Calculated properties

GaAl2N3 (space group P3m1, #156), +1.5% biaxial strain parallel to (10-10) | HSE06@PBE | calculated band gap Eg: 4.04 eV [expt.: GaAl2N3 (alloy, P63mc): band gap 4.87 eV (film, optical transmittance and reflectance)]
K2Mn2O3 (space group P21/c), -1.5% biaxial strain in the (100) plane | DFT (LDA) | maximum site-projected spin moment: 4.702 μ_B
Al2PI (space group P-6m2, #187) | rev-vdW-DF2 | formation energy: -0.16 eV per atom
Mn4AuZn3 (space group P4/mmm, #123), -1% [100] uniaxial strain | DFT-PBE | unit-cell parameter c: 12.21 angstrom | theoretical density: 8.764 g/cm³ | mean distance to the closest neighbouring atom: 2.645 angstrom | shortest bond length from Mn to its first coordination sphere: 2.617 angstrom | maximum first-shell bond length around manganese: 3.373 angstrom | mean transverse normal strain: 0.475 %
LiAlNbP3 (space group Ama2) | PET-MAD-S 1.6 (machine-learned potential) (remark: doubtful: it relaxed to a cell whose proportions differ from the given one's by over 8%) | lowest zone-center optical phonon frequency (negative if imaginary): 27.06 cm⁻¹
IrNi3Ge2Si2 (space group Pm), +3% biaxial strain in the (001) plane | DFT-r2SCAN | density of electronic states g(E) within roughly 0.2 eV on either side of the Fermi level: 0.298 states/eV per atom
titanium digermanide (TiGe2) (space group Immm, #71) | RPBE | cell volume per atom: 16.8 Å3/atom [expt.: TiGe2 (Fddd): volume 15.97 Å³/atom (diffraction)]
Cd3Te3O10 (space group P21) | DFT-PBE | calculated band gap Eg: 2.17 eV
ZrTiTe4 (space group P-3m1) | MACE-MPA-0 (machine-learned potential) (remark: doubtful: it includes the strain energy of another functional's geometry) | formation energy: -0.78 eV per atom
4H-carborundum, relaxed from P63mc polymorph 2 | DFT-PBEsol (remark: doubtful: it includes the strain energy of another functional's geometry) | formation energy: -0.27 eV per atom [expt.: formation enthalpy -66.6 kJ/mol (4H)]
Ag3Cu2NiSn2 (space group Amm2, #38), -2.25% biaxial strain parallel to (010) | PET-OMat-S (machine-learned potential) | strain energy per atom: 6.082 meV/atom | mean in-plane stress σ∥ (positive = tensile): -2.496 GPa
WMoSSe3 (space group P3m1, #156) | DFT-r2SCAN (remark: doubtful: it includes the strain energy of another functional's geometry) | formation energy: -0.72 eV per atom
Ti2ZrSnO8 (space group I-4, #82) | rigid-ion Morse (force field) | cell volume per atom: 11.1 Å3/atom
InGaP2 (space group P-4m2, #115), lattice fixed to that of InAlP2 | MS2 | direction-averaged hole mass mh (harmonic mean): 0.218 m_e
NbSiC2 (space group P3m1) | DFT (LDA) | density of electronic states g(E) within roughly 0.2 eV on either side of the Fermi level: 0.593 states/eV per atom | average electron speed at the Fermi level: 3.043 10⁵ m/s
Pb2ZrTiO6 (space group Fm-3m) | DFT-PBE | formation energy: -2.34 eV per atom
In4Te2SeS, 2D sheet | DFT-HSE06 (remark: doubtful: differences from other cells or methods may come from unequal k-meshes, smearings or other settings) | electron affinity χ: 3.73 eV
MnWF6 (space group R-3, #148) | PW91 | density of electronic states g(E) within roughly 0.2 eV on either side of the Fermi level: 0.822 states/eV per atom | spin polarization P close to the Fermi level: -100 % | maximum site-projected spin moment: 4.477 μ_B
cubic zinc monosulfide | PBE+D3(BJ) | cell volume per atom: 19.4 Å3/atom [expt.: volume 19.84 Å³/atom (diffraction)]
HgZnS2 (space group P63mc, #186), lattice fixed to that of HgZnSe2 | PET-MAD-S 1.6 (machine-learned potential) | incompressibility: 31 GPa
NaAuH2O2 (space group Pm, #6), pressurized to 12 GPa | DFT-PBEsol (remark: doubtful: the cell's symmetry or starting geometry may have kept it from a lower structure) | maximum first-shell bond length around oxygen: 0.998 angstrom | ΔV/V: -15.57 %
tetragonal perovskite monostrontium ruthenate (space group I4/mcm, #140), +3% uniaxial deformation along [110], cell otherwise fixed | PET-OMat-S (machine-learned potential) | strain energy per atom: 8.472 meV/atom | σ (uniaxial, tension positive): 6.863 GPa
Ti2V2Si3Pd (space group Pmmm, #47), lattice fixed to that of Ti2V2Si3Ge | DFT-PBEsol | density of electronic states g(E) within roughly 0.2 eV on either side of the Fermi level: 0.652 states/eV per atom
Si (space group Ia-3) | SCC-DFTB (tight binding) | cell volume per atom: 18.5 Å3/atom [expt.: volume 18.26 Å³/atom (diffraction)]
molybdenum(IV) selenide (MoSe2), 2D sheet, both in-plane lattice constants changed by -1% | DFT (LDA) | electron affinity χ: 3.97 eV
TiMoN (space group I41md, #109), +1.2% [100] uniaxial strain | DFT-PBEsol | calculated band gap Eg: 0.00 eV
Ta2VC3 (space group Immm), -1.2% biaxial strain in the (001) plane | r²SCAN+rVV10 | density of electronic states g(E) within roughly 0.2 eV on either side of the Fermi level: 0.409 states/eV per atom
MgCd2ZnO4 (space group Pm, #6) | PBEsol+D3(BJ) | calculated band gap Eg: 0.42 eV
TiVO4 (space group Pc, #7), +3% biaxial strain parallel to (010) | PW91 (remark: doubtful: the average over energy may be far from the value at the Fermi level itself, and can even change the other way) | spin polarization P close to the Fermi level: 94.89 %
Sc3AlN4 (space group I4/mmm, #139) | DFT-PBE | elastic tensor component C33: 394.4 GPa | elastic tensor component C44: 176.2 GPa | Poisson's ratio from the Hill-averaged bulk and shear moduli: 0.199 | polycrystalline longitudinal sound velocity: 9.920 km s⁻¹ | transverse elastic wave velocity in the polycrystal: 6.082 km s⁻¹ | Debye characteristic temperature from elastic data: 903.1 K
TiVWN3 (space group P3m1, #156) | DFT-PBEsol | density of electronic states g(E) within roughly 0.2 eV on either side of the Fermi level: 0.506 states/eV per atom
Fe3Pd5 (space group Pmm2, #25) | MACE-MPA-0 (machine-learned potential) | incompressibility: 164 GPa